DFT results

Formula  Space group  System  measured  Functional  Remark  Electron work function [eV]
intermetallic CoNiCu(0 1 0)  Imm2, #44  7.2 Å film  -  DFT-PBE  -  4.7
PdNiGeSi(1 0 0)  Pmn2_1, #31  3.5 Å film  -  DFT-PBE  -  4.6
face-centered cubic gold(1 1 1)  -  14.2 Å film  work function = 5.33 eV (single crystal, (111) face, recommended from several methods)  PBE+D4  -  5.3
PtSb2  P-3m1  (10-10) surface, 10.4 Å film  -  DFT-PBE  -  4.4
CrB-type tantalum monoboride(0 0 1)  -  9.4 Å film  TaB (Cmcm): work function = 2.9 eV  DFT-PBEsol  -  3.7
InLiO  -  (110) film, about 9 Å thick (on the ordered crystal's own axes), with Au for the outermost In  -  DFT-PBE  -  4.5
LaCuAl3  I4mm  (100) surface, 8.6 Å film  -  PBE+D3(BJ)  -  3.9
rhodium silicide Rh3Si2  P-3m1, #164  (0001) facet, 15.1 Å film  -  optB88-vdW  -  5.0
niobium chromium germanide NbCrGe  P-62m, #189  (10-10) facet, 5.8 Å film  -  DFT-PBEsol  doubtful  4.4
intermetallic Mg3Au(0001)  P6_3/mmc, #194  8.6 Å film  -  DFT-PBE  -  3.2
AlVSe2Te2  Pm, #6  nanosheet, 1 layer  -  PBE+D3(BJ)  doubtful  5.2
dicalcium nitride (Ca2N)  R-3m, #166  (11-20) facet, 5.4 Å film  Ca2N (R-3m): work function = 2.6 eV (plane perpendicular to the anionic electron layer)  DFT-PBE  -  2.4
thorium diantimonide (ThSb2)  -  thin film exposing the (100) face, about 9 Å thick  -  DFT (LDA)  -  5.0
Mo2Co2NiSi4  P3m1  (11-20) surface, 5.6 Å film  -  DFT-PBEsol  -  4.6
molybdenum phosphide (MoP)  P-6m2, #187  (11-20) facet, 6.4 Å film  -  RPBE  -  4.4
aluminum niobium nitride AlNbN2  R-3m, #166  (11-20) facet, 7.2 Å film  -  DFT (LDA)  -  3.8
PdSe2  Pa-3  (010) surface, 9.4 Å film  PdSe2 (puckered pentagonal layered, Pbca): work function = 4.88 eV (film, 20 layers, Kelvin probe force microscopy)  DFT-r2SCAN  -  4.8
hcp nickel(0001)  -  4.0 Å film  Ni (phase not stated): work function = 5.22 eV (one particular crystal face)  DFT-PBEsol  -  5.2
iron monoboride (FeB)  -  thin film exposing the (010) face, about 7 Å thick, with Mn for the outermost Fe  -  DFT-r2SCAN  doubtful  4.6
ordered In0.5Ga0.5S  -  neutral Ga monovacancy in a sheet, 36-atom cell  -  r²SCAN+D4  doubtful  6.4
LuYPCl(11-20)  R3m, #160  5.9 Å film  -  DFT-PBEsol  -  3.1
cobalt nickel silicide CoNiSi4  -  thin film exposing the (11-20) face, about 9 Å thick ({110} on the underlying cubic axes), with Ru for the outermost Co  -  DFT-r2SCAN  -  5.0
TaNbAl6  C2/m  (010) surface, 3.8 Å film  -  DFT-r2SCAN  -  4.3
Ti2VCN2(11-20)  P3m1, #156  7.4 Å film  -  DFT-r2SCAN  -  3.4
marcasite FeTe2  Pnnm  (010) surface, 18.5 Å film  -  DFT-r2SCAN  doubtful  4.8
HfWO4  P4/mmm  (101) surface, 11.4 Å film  -  DFT-PBE  -  3.8
lithium silver germanide LiAg2Ge  -  thin film exposing the (110) face, about 9 Å thick  -  SCAN  -  4.3
intermetallic AgAl(11-20)  R-3m, #166  5.8 Å film  -  DFT-PBE  -  4.0
Pd2Si  P-62m  (10-10) surface, 22.4 Å film  Pd2Si (P-62m): work function = 5.1 eV  DFT-PBEsol  -  4.8
Sn2Ge2H  -  nanosheet, with F for the outermost H  -  DFT-PBEsol  doubtful  7.5
hafnium vanadium sulfide HfVS4  -  nanosheet  -  BLYP  -  5.6
intermetallic FeCo2(0001)  P-3m1, #164  18.5 Å film  -  rSCAN  -  5.2